Ba4CaZr5O15 [Cmmm], uniaxially strained by +2% along [001] by PET-OMat-S (machine-learned potential) -> energy relative to the unstrained structure 4.401 meV atom⁻¹, σ (uniaxial, tension positive) 4.589 GPa
skutterudite IrSb3, uniaxially strained by -1.6% along [111] by HSE06 -> calculated minimum direct band gap 0.702 eV
orthorhombic Sr2Si, biaxial ε∥ = -0.75%, (010) plane by PBE -> V/N 33.2 Å³ per atom [experiment: unstrained Sr2Si (Pnma): volume 33.35 Å³/atom (diffraction)]
SnSi5 [P3m1], +2.4% biaxial strain in the (0001) plane by PET-OMAD-S (machine-learned potential) -> energy relative to the unstrained structure 12.13 meV atom⁻¹, average in-plane stress (tensile positive) 3.504 GPa
Li5TaO5 [C2/m], +1.6% uniaxial strain along [100] by rSCAN (remark: doubtful) -> hole effective mass (harmonic mean over directions) 1.836 m_0
YNi2Al3 [P6/mmm], biaxial ε∥ = -1.5%, (11-20) plane by PET-OMat-S (machine-learned potential) -> energy relative to the unstrained structure 4.990 meV atom⁻¹, average in-plane stress (tensile positive) -3.441 GPa
GeCd2Zn5O8 [P3m1] by PBEsol -> near-Fermi-level density of states (DOS, window half-width ≈ 0.4 eV) 0.055 states/eV per atom
w-BN [P6_3mc], uniaxially strained by +1.5% along [0001] by non-SCC DFTB (tight binding) -> V/N 6.5 Å³ per atom [experiment: unstrained BN (F-43m): volume 5.91 Å³/atom (diffraction)]
W3MoSe8 [Pmm2], at 6 GPa by PBEsol -> calculated minimum direct band gap 0.809 eV
Ta3Co8Al [C2/m] by PBEsol -> near-Fermi-level density of states (DOS, window half-width ≈ 0.4 eV) 0.636 states/eV per atom
RuO2 [P42/mnm] by LDA -> lowest optical phonon frequency at Γ (imaginary shown as negative) 173.1 cm^-1
ScAgSe2 [R3m] by PBEsol -> heat of formation -1.08 eV atom⁻¹
ZrSi2O6 [C222], uniaxially strained by +1% along [100] by rigid-ion Morse (force field) -> energy relative to the unstrained structure 0.507 meV atom⁻¹, σ (uniaxial, tension positive) 0.925 GPa
CsNbO3 [Pm-3m] by PBEsol -> V/N 13.7 Å³ per atom [experiment: CsNbO3 (P21/c): volume 18.67 Å³/atom (diffraction)]
Zr2N [P4_2/mnm] by PBEsol -> heat of formation -1.54 eV atom⁻¹
Mn6Ni16As7 [Fm-3m] by PBE -> net magnetic moment μ 0.86 Bohr magnetons per atom